Formula & Space group & Case & Functional & Calculated E_gap [eV] & expt. \\
\hline
Be4HgSe3Te & P3m1, No. 156 & - & DFT-HSE06 & 0.52 & - \\
In4B9Se9 & P-1 & - & DFT-HSE06 & 1.73 & - \\
BiBO3 & R-3c & - & DFT-r2SCAN & 3.01 & - \\
SrZn(CN2)2 & Ccce & - & HSEsol & 4.86 & - \\
CuLi3S8 & P21/c, No. 14 & - & DFT-r2SCAN & 0.00 & - \\
OTa8 & I4/mmm, No. 139 & - & DFT-r2SCAN & 0.00 & - \\
C15 Cu2Mg & - & - & DFT-PBEsol & 0.00 & band gap = 0 eV (metallic, no gap) \\
BaGaLaO4 & P212121, No. 19 & - & DFT-HSE06 & 5.66 & - \\
Zr5NbN6 & C2/m & no spin & DFT-r2SCAN & 0.00 & - \\
Hg2LaRa2Zn & P4/mmm, No. 123 & - & DFT-r2SCAN & 0.00 & - \\
BC3PSi3 & R3m, No. 160 & - & GW (G₀W₀@r2SCAN) & 1.93 & - \\
HfIrRuSc & F-43m, No. 216 & - & DFT-r2SCAN & 0.00 & - \\
ZnSb2O4 & P42/mbc & - & DFT-HSE06 & 3.55 & - \\
Ba2N & P-6m2, No. 187 & - & rev-vdW-DF2 & 0.00 & Ba2N (R-3m): band gap = 0 eV (metallic, no gap) \\
MgZnSi2P4 & Pc & - & an optimally tuned hybrid with spin-orbit coupling & 2.53 & - \\
O2Se & P212121, No. 19 & - & DFT-HSE06 & 4.36 & - \\
Rh11VO18 & P3 & - & r2SCAN+U & 1.03 & - \\
HgCd3Se8 & R-3 & - & r2SCAN+rVV10 & 0.66 & - \\
Te3Se & P3121 & - & DFT-HSE06 & 0.84 & - \\
CaRe2O8 & P-3 & - & G0W0 with spin-orbit coupling & 7.34 & - \\
Y4GeSi3O14 & Pm & - & DD-r2SCANH with spin-orbit coupling & 8.28 & - \\
O4PtZn2 & P2/c, No. 13 & - & DFT-HSE06 & 2.95 & - \\
Al2GeTe & I-42d, No. 122 & - & DFT-HSE06 & 1.64 & - \\
CuAu-ordered CuInS2 & - & - & DFT-r2SCAN & 0.32 & CuInS2 (chalcopyrite, I-42d): band gap = 1.53 eV \\